Simulation summary

| crystal | symmetry | case | method | remark | result | expt. |
|---|---|---|---|---|---|---|
| Ga2GeSiO7 | Cm | - | PBEsol | doubtful | directionally averaged hole effective mass (harmonic mean) 2.039 mₑ | - |
| MgSnO2 | Amm2 | - | LDA | - | directionally averaged hole effective mass (harmonic mean) 0.619 mₑ | - |
| ordered Sn0.1Ge0.1Si0.8C | Pm | shear strain of +1.8% between the [001] and [010] directions | GFN1-xTB (tight binding) | - | directionally averaged hole effective mass (harmonic mean) 1.019 mₑ; E_strain 1.189 meV per atom; τ 1.831 GPa | - |
| HfSnS4 | P3m1 | -1% (0001) biaxial strain | PBE | doubtful | directionally averaged hole effective mass (harmonic mean) 0.402 mₑ | - |
| WSeTe | - | sheet | r²SCAN | - | directionally averaged hole effective mass (harmonic mean) 0.490 mₑ; mean 2D Young's modulus 107.7 N/m | - |
| Sc3TaO7 | Cmmm | - | PBEsol | - | directionally averaged hole effective mass (harmonic mean) 0.718 mₑ | - |
| corundum-type Mg4Ta2O9 | - | -1.2% (11-20) biaxial strain | PBEsol | doubtful | directionally averaged hole effective mass (harmonic mean) 1.256 mₑ | - |
| NaReO4 | I41/a | - | PBEsol | - | directionally averaged hole effective mass (harmonic mean) 3.056 mₑ | - |
| ordered W0.25Mo0.75O3 | - | sheet, -1% in-plane biaxial strain | GLLB-SC | - | directionally averaged hole effective mass (harmonic mean) 1.278 mₑ | - |
| NaAg2PS4 | I-42m | - | LAK | - | directionally averaged hole effective mass (harmonic mean) 0.752 mₑ | - |
| ordered Zr0.5Ti0.5O2 | Cmmm | +1% (001) biaxial strain | LDA | - | directionally averaged hole effective mass (harmonic mean) 2.064 mₑ | - |
| Ga2Se3 | P6122 | at 6 GPa | r²SCAN | - | directionally averaged hole effective mass (harmonic mean) 0.596 mₑ | - |
| cubic perovskite SnTiO3 | - | - | WC | - | directionally averaged hole effective mass (harmonic mean) 0.337 mₑ | - |
| ordered Mg0.2Cd0.8O | I-4m2 | - | r²SCAN | - | directionally averaged hole effective mass (harmonic mean) 0.368 mₑ | - |
| BaPbZr2O6 | P4/mmm | -1% (001) biaxial strain | PBE | doubtful | directionally averaged hole effective mass (harmonic mean) 1.571 mₑ | - |
| CaMgOS | Pmmm | - | PBE | doubtful | directionally averaged hole effective mass (harmonic mean) 0.904 mₑ | - |
| LuScTa2O8 | P2 | -2.25% biaxial strain in (001), no Poisson relaxation | PBE | doubtful | directionally averaged hole effective mass (harmonic mean) 2.657 mₑ | - |
| HfWO5 | Pmc2_1 | with the lattice vectors of TiWO5 | PBEsol | - | directionally averaged hole effective mass (harmonic mean) 4.808 mₑ | - |
| TeF4 (tellurium(IV) fluoride) | P2_12_12_1 | - | PBE+D3(BJ) | - | directionally averaged hole effective mass (harmonic mean) 0.692 mₑ | - |
| ordered Rb0.5Na0.5PbCl3 | P4/mmm | - | BLYP | - | directionally averaged hole effective mass (harmonic mean) 0.157 mₑ | - |
| ZnInGaTe4 | C2 | - | r²SCAN | - | directionally averaged hole effective mass (harmonic mean) 0.255 mₑ | - |
| Li2Co3TaO8 | R-3m | - | PBEsol | - | directionally averaged hole effective mass (harmonic mean) 2.505 mₑ | - |
| KSn2Cl5 | I4/mcm | at a pressure of 4 GPa | r²SCAN | - | directionally averaged hole effective mass (harmonic mean) 0.975 mₑ | - |
| PbZn4Se5 | R3m | - | PBEsol | - | directionally averaged hole effective mass (harmonic mean) 0.421 mₑ | - |
| SrCaTiO4 | I4mm | -3% (001) biaxial strain | RPBE | - | directionally averaged hole effective mass (harmonic mean) 1.436 mₑ | - |
| ordered Hf0.5Ti0.5I4 | P2 | +1% strain along [100], no Poisson relaxation | PBE+D3(BJ) | - | directionally averaged hole effective mass (harmonic mean) 0.603 mₑ; E_strain 0.382 meV per atom; uniaxial stress (tension positive) 0.358 GPa | - |
| ordered Mg0.5Zn0.5SnO3 | R3 | +1.5% biaxial strain in (0001), no Poisson relaxation | PBE | - | directionally averaged hole effective mass (harmonic mean) 2.112 mₑ | - |
| InB7N8 | Cmm2 | - | rev-vdW-DF2 | doubtful | directionally averaged hole effective mass (harmonic mean) 0.696 mₑ | - |
| tetragonal perovskite calcium manganese oxide | - | - | vdW-DF-cx | doubtful | directionally averaged hole effective mass (harmonic mean) 2.652 mₑ | - |
| HgPNI2 | Amm2 | at a pressure of 2 GPa | LDA | - | directionally averaged hole effective mass (harmonic mean) 0.803 mₑ | - |
| ZnTiWO6 | Cm | uniaxial strain ε = +1% along [100] | LDA | doubtful | directionally averaged hole effective mass (harmonic mean) 1.774 mₑ | - |
| cubic caesium lead bromide | - | uniaxial strain ε = +1.6% along [111] | PBE | - | directionally averaged hole effective mass (harmonic mean) 0.182 mₑ; E_strain 0.402 meV per atom; uniaxial stress (tension positive) 0.186 GPa | unstrained CsPbBr3 (Pnma): hole mass = 0.26 m_e (angle-resolved photoelectron spectroscopy) |